Calculated properties

r2SCAN+U run on Sr2YFeO6 (space group P21/c) finished: largest atomic moment = 2.72 μB, magnetisation = 0.00 T, lead of parallel spins over the best other order = -9 meV per magnetic atom
r2SCAN+U run on Ac2CuO4 (space group I4/mmm) finished: largest atomic moment = 0.60 μB, magnetisation = 0.00 T, lead of parallel spins over the best other order = -180 meV per magnetic atom
r2SCAN+U run on CaCo3O12Ti4 (space group Im-3) (remark: the magnetic order is undecided) finished: largest atomic moment = 2.56 μB, magnetisation = 0.51 T, lead of parallel spins over the best other order = 0.0 meV per magnetic atom; vs experimental value: ordered moment 3.76 μB (for Co, 1.6 K, neutron powder diffraction)
r2SCAN+U run on Ba8Fe7GaO28Si4 (space group P2) (remark: the magnetic order is undecided) finished: largest atomic moment = 3.71 μB, magnetisation = 0.08 T, lead of parallel spins over the best other order = -144 meV per magnetic atom
HSE06 hybrid DFT run on CuGeO3 (space group Pmma) (remark: the magnetic order is undecided) finished: largest atomic moment = 0.76 μB, magnetisation = 0.00 T
r2SCAN meta-GGA run on La3NdNi2O12Ti2 (space group P-1) (remark: 4f moments left out) finished: largest atomic moment = 1.59 μB, magnetisation = 0.00 T, lead of parallel spins over the best other order = -90 meV per magnetic atom
r2SCAN meta-GGA run on Li3Mn5Te8 (space group P-4m2) finished: largest atomic moment = 4.31 μB, magnetisation = 0.52 T, size of the spin polarisation at Fermi level = 100 %, lead of parallel spins over the best other order = 29 meV per magnetic atom
r2SCAN meta-GGA run on Au3GdO6 (space group R-3) (remark: the magnetic order is undecided) finished: largest atomic moment = 6.88 μB, magnetisation = 0.62 T, lead of parallel spins over the best other order = 0.0 meV per magnetic atom
r2SCAN meta-GGA run on KFe2Al3Te2 (space group P2/c) finished: largest atomic moment = 2.25 μB, magnetisation = 0.00 T, size of the spin polarisation at Fermi level = 0.00 %, lead of parallel spins over the best other order = -74 meV per magnetic atom
r2SCAN meta-GGA run on IrO6Sr3 (space group P21/c) finished: largest atomic moment = 1.19 μB, magnetisation = 0.00 T, lead of parallel spins over the best other order = -28 meV per magnetic atom
r2SCAN meta-GGA run on TiW3 (space group R-3m) (remark: the magnetic order is undecided) finished: largest atomic moment = 0.26 μB, magnetisation = 0.00 T, size of the spin polarisation at Fermi level = 0.00 %, lead of parallel spins over the best other order = -1 meV per magnetic atom
r2SCAN meta-GGA run on C3Mg2MnN6 (space group P-3m1) finished: largest atomic moment = 4.18 μB, magnetisation = 0.00 T, lead of parallel spins over the best other order = -26 meV per magnetic atom